Compound, Symmetry, Case, measured, Functional, Remark, Result
bcc sodium, -, -, "a = 4.225 Å (bcc, at low temperature)", vdW-DF3-opt2, -, cell parameter a 4.151 Å
SnGeS₃, P2₁/c, -, volume = 24.47 Å³/atom (diffraction), LAK, -, cell volume per atom 28 Å3/atom
uvarovite (Ca₃Cr₂Si₃O₁₂), -, -, volume = 10.79 Å³/atom (diffraction), r2SCAN0, -, cell volume per atom 11 Å3/atom
TlInP₂Se₆, P1̄, -, -, B3LYP, it relaxed far from the starting structure, calculated band gap 2.6 eV
rocksalt hafnium carbide, Fm3̄m, -, "C44 = 180 GPa (B1 NaCl, 298 K)", r2SCAN0, -, c33 541 GPa; c44 207 GPa; c66 207 GPa
cubic iron disulfide, -, on the r2SCAN structure, -, TASK, -, calculated smallest valence-to-conduction band separation at the same k-point 1.00 eV
CrOCl (chromium(III) oxychloride), Pmmn, -, a = 3.179 Å (on the paper's own axes), MS2, -, cell parameter a 3.190 Å; unit-cell parameter b 3.880 Å; lattice parameter c 8.213 Å
CsErZnTe3, Cmcm, -, band gap = 2.12 eV (approximate value), GGA-PBEsol, 4f levels left out, calculated smallest valence-to-conduction band separation at the same k-point 1.25 eV